DFT results

Task: estimate the r²SCAN result for PbSc₂B₂O₇ [R32, rhombohedral] (+2% uniaxial strain parallel to [0001]).
Answer: lattice constant a 5.136 Å, lattice constant c 26.67 Å, density 3.521 g/cm³, mean distance to the nearest neighbour 1.611 Å, shortest distance from Pb to its first shell of neighbours 2.594 Å and longest distance from Pb to its first shell of neighbours 2.594 Å

Task: estimate the PBEsol result for the lithium iron nitride Li₃FeN₂ [Ibam, orthorhombic] (pressure: 8 GPa).
Answer: lattice constant a 4.641 Å, lattice constant b 9.175 Å, lattice constant c 4.541 Å, density 3.595 g/cm³, mean distance to the nearest neighbour 1.944 Å and shortest distance from N to its first shell of neighbours 1.868 Å
When Li3FeN2 (Ibam) is measured, a = 4.872, b = 9.677, c = 4.792 Å (powder, X-ray diffraction, on the paper's own axes).

Q: What does PBEsol give for Ruddlesden-Popper Ba₂SnO₄ (+3% (110) biaxial strain)?
A: The lattice constant a is 4.175 Å, the lattice constant c is 13.56 Å, the density is 6.436 g/cm³, the mean distance to the nearest neighbour is 2.269 Å, the shortest distance from Sn to its first shell of neighbours is 2.088 Å and the longest distance from Sn to its first shell of neighbours is 2.098 Å.
In the lab, Ba2SnO4 (I4/mmm) shows a density of 6.4 g/cm³ (nanostructure, experimental, nanocrystalline powder, hydrostatic in toluene). In the lab, unstrained Ba2SnO4 (I4/mmm) shows a = 4.141, c = 13.283 Å (powder).

Q: What does r²SCAN give for In₂BSb₃ [Imm2, orthorhombic] (-1.2% uniaxial strain parallel to [001])?
A: The lattice constant a is 4.281 Å, the lattice constant b is 12.98 Å, the lattice constant c is 6.167 Å, the density is 5.868 g/cm³, the mean distance to the nearest neighbour is 2.482 Å and the shortest distance from B to its first shell of neighbours is 2.285 Å.

Task: estimate the PBEsol result for YRh2Ge2 [I4/mmm].
Answer: lattice constant a 4.080 Å, lattice constant c 10.26 Å, density 8.554 g/cm³ and mean distance to the nearest neighbour 2.573 Å
Measurements on it find a = 4.103, c = 10.207 Å (CeAl2Ga2 type).

Q: What does rev-vdW-DF2 give for CdGeSb2Se5 [P3m1] (-0.5% biaxial strain in the (0001) plane)?
A: The lattice constant a is 4.040 Å, the lattice constant c is 16.02 Å, the density is 6.038 g/cm³, the mean distance to the nearest neighbour is 2.815 Å, the shortest distance from Cd to its first shell of neighbours is 2.829 Å and the longest distance from Cd to its first shell of neighbours is 2.844 Å.

Task: estimate the PBE result for the lithium tantalum niobium oxide Li₂TaNbO₆ [R-3, rhombohedral].
Answer: lattice constant a 5.210 Å, lattice constant c 13.85 Å, density 5.871 g/cm³ and mean distance to the nearest neighbour 1.999 Å

Q: What does LDA give for gray tin (Sn) (-0.5% (111) biaxial strain)?
A: The lattice constant a is 6.463 Å, the density is 5.841 g/cm³, the mean distance to the nearest neighbour is 2.797 Å, the shortest distance from Sn to its first shell of neighbours is 2.797 Å, the longest distance from Sn to its first shell of neighbours is 2.803 Å and the strain normal to the (111) plane is 0.386 %.
As measured, unstrained Sn (alpha, Fd-3m) has a = 6.489 Å. As measured, unstrained Sn (gray tin, diamond type, Fd-3m) has a density of 5.8 g/cm³.

Task: estimate the PBE result for CdMgSSe [P3m1, trigonal] (+1.5% (0001) biaxial strain).
Answer: lattice constant a 4.290 Å, lattice constant c 6.743 Å, density 3.827 g/cm³, mean distance to the nearest neighbour 2.534 Å, shortest distance from Mg to its first shell of neighbours 2.467 Å and longest distance from Mg to its first shell of neighbours 2.603 Å

Q: What does PBEsol give for the indium gallium nitride InGaN₂ [P3m1, trigonal] (+2.4% uniaxial strain parallel to [0001])?
A: The lattice constant a is 3.335 Å, the lattice constant c is 5.633 Å, the density is 6.507 g/cm³, the mean distance to the nearest neighbour is 2.005 Å, the shortest distance from N to its first shell of neighbours is 1.941 Å and the longest distance from N to its first shell of neighbours is 2.197 Å.

Q: What does r²SCAN give for the tantalum niobium nitride Ta₃Nb₂N₅ [Amm2, orthorhombic]?
A: The lattice constant a is 2.881 Å, the lattice constant b is 2.943 Å, the lattice constant c is 25.50 Å, the density is 12.27 g/cm³ and the mean distance to the nearest neighbour is 2.218 Å.

Q: What does PBE give for the gold lead tin phosphide Au₄PbSnP₄ [Amm2, orthorhombic] (pressure: 1 GPa)?
A: The lattice constant a is 11.29 Å, the lattice constant b is 3.258 Å, the lattice constant c is 11.48 Å, the density is 9.733 g/cm³, the mean distance to the nearest neighbour is 2.403 Å and the shortest distance from Sn to its first shell of neighbours is 2.863 Å.

Q: What does PBEsol give for the indium copper oxide InCuO [Aem2, orthorhombic]?
A: The lattice constant a is 10.47 Å, the lattice constant b is 6.290 Å, the lattice constant c is 6.012 Å, the density is 6.522 g/cm³, the mean distance to the nearest neighbour is 1.987 Å and the shortest distance from In to its first shell of neighbours is 2.102 Å.

Task: estimate the PBE+D3(BJ) result for TaNb3S4Se4 [P3m1] (+1.2% biaxial strain in the (0001) plane).
Answer: lattice constant a 3.404 Å, lattice constant c 24.29 Å, density 6.155 g/cm³, mean distance to the nearest neighbour 2.527 Å, shortest distance from Se to its first shell of neighbours 2.589 Å and longest distance from Se to its first shell of neighbours 2.613 Å

Q: What does r²SCAN give for the zirconium nitride ZrN [P6₃/mmc, hexagonal] (+0.5% uniaxial strain parallel to [0001])?
A: The lattice constant a is 3.184 Å, the lattice constant c is 5.516 Å, the density is 7.216 g/cm³, the mean distance to the nearest neighbour is 2.298 Å, the shortest distance from N to its first shell of neighbours is 2.298 Å and the longest distance from N to its first shell of neighbours is 2.298 Å.
Measurements on unstrained ZrN (cubic, Fm-3m) find a density of 7.35 g/cm³ (theoretical density).

Q: What does PBEsol give for the aluminum tantalum oxide AlTaO₄ [P-4m2, tetragonal] (pressure: 2.5 GPa)?
A: The lattice constant a is 3.376 Å, the lattice constant c is 5.075 Å, the density is 7.805 g/cm³, the mean distance to the nearest neighbour is 1.907 Å and the mean distance from the Al site to its 8 nearest neighbours is 2.132 Å.
In experiments on AlTaO4 (alumotantite, Pbcn) at ambient pressure, the density is 7.47 g/cm³.

Q: What does PBE give for Lu₂MnFe₃ intermetallic [P3m1, trigonal]?
A: The lattice constant a is 5.050 Å and the lattice constant c is 8.223 Å.

Q: What does PBE give for K2PdC2 [P-3m1] (-1.2% uniaxial strain along [0001])?
A: The lattice constant a is 5.178 Å, the lattice constant c is 5.222 Å, the density is 2.857 g/cm³, the mean distance to the nearest neighbour is 2.116 Å, the shortest distance from C to its first shell of neighbours is 1.268 Å and the longest distance from C to its first shell of neighbours is 1.268 Å.
In experiments on unstrained K2PdC2 (P-3m1), a = 5.109 Å (295 K, synchrotron powder diffraction).

Q: What does PBEsol give for the barium calcium hafnium oxide BaCaHf₂O₆ [Pm, monoclinic] (+0.75% uniaxial strain parallel to [010])?
A: The lattice constant a is 4.154 Å, the lattice constant b is 5.862 Å, the lattice constant c is 5.804 Å, the density is 7.407 g/cm³, the mean distance to the nearest neighbour is 2.147 Å and the shortest distance from Ba to its first shell of neighbours is 2.813 Å.

Q: What does PBE give for the molybdenum nitride Mo₂N [R-3m, rhombohedral] (-0.75% (0001) biaxial strain)?
A: The lattice constant a is 2.879 Å, the lattice constant c is 15.04 Å, the density is 9.501 g/cm³, the mean distance to the nearest neighbour is 2.146 Å, the shortest distance from N to its first shell of neighbours is 2.146 Å and the longest distance from N to its first shell of neighbours is 2.146 Å.
In experiments on unstrained Mo2N (fcc, Fm-3m), the density is 9.46 g/cm³.

Task: estimate the PBEsol result for Li4Cl3Br [C2/m].
Answer: lattice constant a 12.08 Å, lattice constant b 3.645 Å, lattice constant c 6.321 Å, density 2.594 g/cm³, mean distance to the nearest neighbour 2.527 Å and β of the conventional cell 100.0 °

Q: What does PBEsol give for LiMg2 [P-3m1] (+0.75% uniaxial strain along [11-20])?
A: The lattice constant a is 3.146 Å, the lattice constant c is 15.13 Å, the density is 1.415 g/cm³, the mean distance to the nearest neighbour is 3.076 Å, the shortest distance from Li to its first shell of neighbours is 3.032 Å and the longest distance from Li to its first shell of neighbours is 3.171 Å.

Q: What does PBEsol give for Ge9Si [R3m] (-1.2% biaxial strain in the (0001) plane)?
A: The lattice constant a is 3.947 Å, the lattice constant c is 49.08 Å, the density is 5.129 g/cm³, the mean distance to the nearest neighbour is 2.421 Å, the shortest distance from Si to its first shell of neighbours is 2.398 Å and the longest distance from Si to its first shell of neighbours is 2.409 Å.

Task: estimate the PBE result for Co₆Pd₁₄Bi₇ intermetallic [R-3, rhombohedral].
Answer: lattice constant a 12.14 Å and lattice constant c 11.20 Å

Q: What does PBE give for the sodium scandium bismuth antimonide NaScBi₂Sb₂ [Pm, monoclinic]?
A: The lattice constant a is 4.622 Å, the lattice constant b is 4.326 Å, the lattice constant c is 8.773 Å, the density is 7.155 g/cm³, the mean distance to the nearest neighbour is 3.150 Å and the β of the conventional cell is 105.2 °.

Task: estimate the PBE result for HfZr₃Au₆In₆ intermetallic [I-42m, tetragonal] (-1.6% (001) biaxial strain).
Answer: lattice constant a 5.995 Å, lattice constant c 17.98 Å, density 11.93 g/cm³, mean distance to the nearest neighbour 2.991 Å, shortest distance from In to its first shell of neighbours 2.985 Å and longest distance from In to its first shell of neighbours 3.129 Å

Task: estimate the PBE result for a sheet of CaPb3I8.
Answer: lattice constant a 9.299 Å, mean distance to the nearest neighbour 3.213 Å, height between the outermost atoms 3.744 Å, shortest distance from Pb to its first shell of neighbours 3.272 Å and longest distance from Pb to its first shell of neighbours 3.272 Å

Task: estimate the PBEsol result for the barium titanium ruthenium oxide Ba₂TiRuO₆ [Pmm2, orthorhombic].
Answer: lattice constant a 3.968 Å, lattice constant b 7.999 Å, lattice constant c 3.968 Å, density 6.852 g/cm³ and mean distance to the nearest neighbour 2.143 Å

Q: What does PBE give for TmNi₃Ga₂ intermetallic [P6/mmm, hexagonal]?
A: The lattice constant a is 8.852 Å and the lattice constant c is 3.927 Å.

Q: What does PBE+D3(BJ) give for MoReS₂Te₂ [P-6m2, hexagonal] (pressure: 1.5 GPa)?
A: The lattice constant a is 3.357 Å, the lattice constant c is 12.43 Å, the density is 8.234 g/cm³, the mean distance to the nearest neighbour is 2.547 Å, the shortest distance from S to its first shell of neighbours is 2.402 Å and the longest distance from S to its first shell of neighbours is 2.402 Å.

Task: estimate the PBE result for the potassium zinc telluride K₆ZnTe₄ [P6₃mc, hexagonal] (-2% (0001) biaxial strain).
Answer: lattice constant a 10.76 Å, lattice constant c 8.653 Å, density 3.100 g/cm³, mean distance to the nearest neighbour 3.159 Å, shortest distance from Zn to its first shell of neighbours 2.732 Å and longest distance from Zn to its first shell of neighbours 2.768 Å

Q: What does r²SCAN give for RbTe₂Se₆ [R-3m, rhombohedral] (pressure: 3 GPa)?
A: The lattice constant a is 9.172 Å, the lattice constant c is 23.60 Å, the density is 4.720 g/cm³, the mean distance to the nearest neighbour is 2.681 Å, the shortest distance from Te to its first shell of neighbours is 2.655 Å and the longest distance from Te to its first shell of neighbours is 2.914 Å.